A tin dopant on a magnesium site (14-fold site) in Mg₅PdAl (#123) (1 in 20) was studied in r2SCAN, where its a-axis lattice constant equals 4.501 Å, its unit cell dimension c equals 7.079 Å, its mean distance between the dopant and its 14 nearest neighbours equals 3.176 Å and its relative change in volume per atom equals 0.677 %.
CaNb₂O₆ (#162) was studied in r2SCAN, where its a-axis lattice constant equals 5.280 Å, its unit cell dimension c equals 4.959 Å, its ρ_calc equals 4.465 g cm⁻³, its nearest-neighbor distance averaged over all atoms equals 2.034 Å and its avg. distance from Ca to its 6 NNs equals 2.405 Å. In the lab, CaNb2O6 (fersmite, Pbcn) shows a density of 4.79 g/cm³ (natural mineral, about 6 wt% rare-earth oxides and 2 wt% TiO2).
Within r2SCAN, an indium dopant on a cadmium site in Rb₂SrCdAs₂ (#115) (1 in 4) is found to have an a-axis lattice constant of 4.996 Å, a unit cell dimension c of 8.227 Å, a mean distance between the dopant and its 4 nearest neighbours of 2.992 Å and a relative change in volume per atom of 1.657 %.
Within r2SCAN, a mercury dopant on a gallium site in Cu₂Ga₂Se₃Te (#5) (1 in 8) is found to have an a-axis lattice constant of 12.78 Å, a b lattice parameter of 5.713 Å, a unit cell dimension c of 5.721 Å, a mean distance between the dopant and its 4 nearest neighbours of 2.670 Å and a relative change in volume per atom of 1.284 %.
CdIn₂Se₄ (#42) was studied in r2SCAN, where its a-axis lattice constant equals 8.250 Å, its b lattice parameter equals 8.251 Å and its unit cell dimension c equals 24.05 Å.
Within r2SCAN, a vanadium dopant on a titanium site in Ni3Sn-type Ti₃In (1 in 18) is found to have an a-axis lattice constant of 5.888 Å, a unit cell dimension c of 4.754 Å, a mean distance between the dopant and its 12 nearest neighbours of 2.905 Å and a relative change in volume per atom of -0.976 %.
Within r2SCAN, P substituting for Te in NiTe (R3m) (1 in 15) is found to have an a-axis lattice constant of 10.39 Å, a unit cell dimension c of 3.588 Å, a mean distance between the dopant and its 5 nearest neighbours of 2.313 Å and a relative change in volume per atom of -2.042 %.
Ga5AlP2As4 (P3m1) was studied in r2SCAN, where its a-axis lattice constant equals 3.945 Å and its unit cell dimension c equals 19.52 Å.
F substituting for O (3-fold site) in SrCu2O3 (Cmmm) (1 in 18) was studied in r2SCAN, where its a-axis lattice constant equals 3.965 Å, its b lattice parameter equals 11.48 Å, its unit cell dimension c equals 3.497 Å, its mean distance between the dopant and its 3 nearest neighbours equals 2.089 Å and its relative change in volume per atom equals 0.587 %.
A bromine dopant on a sulfur site (next to 2 Sn and 1 Ti) in ZrTiSn₂S₈ (#10) (1 in 16) was studied in r2SCAN+D3(BJ), where its a-axis lattice constant equals 6.371 Å, its b lattice parameter equals 3.612 Å, its unit cell dimension c equals 11.83 Å, its mean distance between the dopant and its 3 nearest neighbours equals 2.791 Å and its relative change in volume per atom equals 2.245 %.
A zinc dopant on an indium site (site 1 of 2) in YSc₂In₃Se₆ (#12) (1 in 9) was studied in r2SCAN, where its a-axis lattice constant equals 6.910 Å, its b lattice parameter equals 11.96 Å, its unit cell dimension c equals 7.924 Å, its mean distance between the dopant and its 6 nearest neighbours equals 3.185 Å and its relative change in volume per atom equals -1.429 %.
Hf₃Zr₂Mn (#65) was studied in r2SCAN, where its a-axis lattice constant equals 4.883 Å, its b lattice parameter equals 15.38 Å, its unit cell dimension c equals 3.267 Å, its ρ_calc equals 10.46 g cm⁻³, its nearest-neighbor distance averaged over all atoms equals 2.793 Å and its smallest interatomic separation equals 2.570 Å.
An iodine dopant on a selenium site in Bi₃SbSeTe₅ (#160) (1 in 4) was studied in r2SCAN+D3(BJ), where its a-axis lattice constant equals 4.371 Å, its unit cell dimension c equals 61.69 Å, its mean distance between the dopant and its 3 nearest neighbours equals 3.211 Å and its relative change in volume per atom equals 2.101 %.
Ba₂CdTe₃ (#62) was studied in r2SCAN, where its a-axis lattice constant equals 9.938 Å, its b lattice parameter equals 4.794 Å and its unit cell dimension c equals 19.30 Å. In experiments on it, a = 9.841, b = 4.75, c = 19.101 Å (293 K, diffraction, on the paper's own axes).
Y₂C₃N₆ (#12) was studied in PBEsol, where its a-axis lattice constant equals 14.13 Å, its b lattice parameter equals 3.748 Å and its unit cell dimension c equals 5.209 Å.
Mn substituting for Fe (site 1 of 3) in Fe3Co2Ni3 (P3m1) (8.33% Mn) was studied in PBEsol (remark: doubtful), where its a-axis lattice constant equals 2.461 Å, its unit cell dimension c equals 16.10 Å, its mean distance between the dopant and its 12 nearest neighbours equals 2.453 Å and its relative change in volume per atom equals -0.416 %.
B₃PAsSb (#8) was studied in r2SCAN, where its a-axis lattice constant equals 11.38 Å, its b lattice parameter equals 3.426 Å, its unit cell dimension c equals 4.865 Å, its ρ_calc equals 5.040 g cm⁻³, its nearest-neighbor distance averaged over all atoms equals 2.031 Å and its ∠(a, c) of the conventional cell equals 115.3 deg.
Within r2SCAN, a magnesium dopant on a silver site in Ag₂CdSiSe₄ (#121) (1 in 8) is found to have an a-axis lattice constant of 5.925 Å, a unit cell dimension c of 11.82 Å, a mean distance between the dopant and its 4 nearest neighbours of 2.588 Å and a relative change in volume per atom of 0.838 %.
Within r2SCAN, a zinc dopant on an indium site (site 1 of 2) in ordered In₀.₇₅Al₀.₂₅P (#121) (1 in 12) is found to have an a-axis lattice constant of 5.746 Å, a unit cell dimension c of 11.57 Å, a mean distance between the dopant and its 4 nearest neighbours of 2.396 Å and a relative change in volume per atom of -1.588 %.
WRh7 (Fm-3m) was studied in r2SCAN, where its a-axis lattice constant equals 7.646 Å.
A sulfur dopant on an oxygen site (site 1 of 4) in Ba₂Ta₅O₉ (#123) (1 in 18) was studied in r2SCAN, where its a-axis lattice constant equals 4.255 Å, its unit cell dimension c equals 12.12 Å, its mean distance between the dopant and its 4 nearest neighbours equals 2.272 Å and its relative change in volume per atom equals 3.014 %.
Within r2SCAN, a nickel dopant on a platinum site in A15 Nb₃Pt (#223) (25% Ni) is found to have an a-axis lattice constant of 5.147 Å, a mean distance between the dopant and its 12 nearest neighbours of 2.833 Å and a relative change in volume per atom of -1.361 %.
KCuBi2S4 (P21) was studied in r2SCAN, where its a-axis lattice constant equals 4.022 Å, its b lattice parameter equals 14.32 Å and its unit cell dimension c equals 7.199 Å.
MgMoSe₄ (#13) was studied in r2SCAN, where its a-axis lattice constant equals 5.873 Å, its b lattice parameter equals 7.648 Å, its unit cell dimension c equals 6.293 Å, its ρ_calc equals 5.125 g cm⁻³, its nearest-neighbor distance averaged over all atoms equals 2.456 Å and its ∠(a, c) of the conventional cell equals 90.17 deg.